r2SCAN predicts that CdGaAlSeS<sub>2</sub>Te (P1, triclinic) has an E<sub>form</sub> of -0.84 eV atom⁻¹.

rev-vdW-DF2 predicts that FeNiAs (P-62m) (remark: not the ground state) has a net spin moment of 0.46 μB per atom.

GAM predicts that NiCN<sub>2</sub> (R-3m, rhombohedral) has a volume per atom of 10.5 Å³ per atom. In experiments on NiCN2 (P63/mmc), the volume is 9.98 Å³/atom (293 K, diffraction).

HSE06 predicts that Cu<sub>2</sub>SiTeS<sub>2</sub> (Cc, monoclinic) has a volume per atom of 20.3 Å³ per atom.